Simulation summary

- Ta2RuNiSn2 (I-42d): B1WC computed smallest direct gap 1.250 eV
- Sn3Zn2SeSTe3 (Cm), on the lattice of Pb3Zn2SeSTe3: r2SCAN computed smallest direct gap 0.975 eV
- GaSb, +2% isotropic strain within the (001) plane: HSE06 computed smallest direct gap 0.466 eV, energy relative to the unstrained cell 6.116 meV/atom, mean in-plane stress, positive in tension 1.747 GPa [measured: unstrained GaSb (zincblende, F-43m): band gap = 0.81 eV (4 K)]
- AlPO4 (P21), +1.2% biaxial strain in the (001) plane: HSE06 computed smallest direct gap 7.316 eV, energy relative to the unstrained cell 0.426 meV/atom, mean in-plane stress, positive in tension 0.530 GPa
- ordered AgGe0.5Si0.5Se2 (Fmm2): PBEsol computed smallest direct gap 0.416 eV
- NaLiCdO2 (P3m1): HSE06 computed smallest direct gap 2.465 eV
- K3AuSe2 (R-3c): GW (G₀W₀@HSE06) computed smallest direct gap 4.253 eV
- PbGe2S6 (Fdd2): RS-DDH (remark: doubtful: the result may owe much to the strain of another method's geometry) computed smallest direct gap 1.395 eV
- SiP (R-3m), -2% isotropic strain within the (0001) plane: BLYP+D3 computed smallest direct gap 2.249 eV [measured: unstrained SiP (Cmc21): band gap = 1.71 eV]
- Ba4Sn3O10 (I4/mmm): HSE06 computed smallest direct gap 3.426 eV
- ε-InSe: HSE06+D3 computed smallest direct gap 1.228 eV [measured: band gap = 1.31 eV (4 K, near-band-edge photoluminescence peak)]
- MgZnSeS (P1): r2SCAN computed smallest direct gap 2.466 eV
- BeZn4SeTe4 (Imm2), +0.75% isotropic strain within the (001) plane: HSE06 computed smallest direct gap 2.346 eV
- ordered AgAl0.5Ga0.5S2 (I-4): PBEsol computed smallest direct gap 1.372 eV
- Al3PSb2 (P3m1), at the lattice parameters of Ga3PSb2: HISS+SOC computed smallest direct gap 1.194 eV
- SrGaPO (P3m1), on the lattice of BaGaPO: HSE06 computed smallest direct gap 2.289 eV
- Rb2HgSe2 (I4/mmm), at the lattice parameters of K2HgSe2: sX-LDA computed smallest direct gap 2.055 eV
- BeO (P6_3/m): HSE06 computed smallest direct gap 8.313 eV [measured: BeO (wurtzite, P63mc): band gap = 10.59 eV]
- Al3P2As (I-4m2): GW (G₀W₀@PBE) computed smallest direct gap 2.591 eV
- ordered Sn0.5Si0.5O2 (P222_1): r2SCAN computed smallest direct gap 3.510 eV
- K6O2Te (P-31m), at the lattice parameters of K6O2Se: HSE06 computed smallest direct gap 2.085 eV
- ScSbSe3 (P21/m): rVV10 computed smallest direct gap 0.911 eV
- Ca5Se4Te (I4/m): M06 computed smallest direct gap 4.201 eV
- MgCd2Zn3Te6 (Cm): r2SCAN+D3(BJ)-ATM computed smallest direct gap 1.501 eV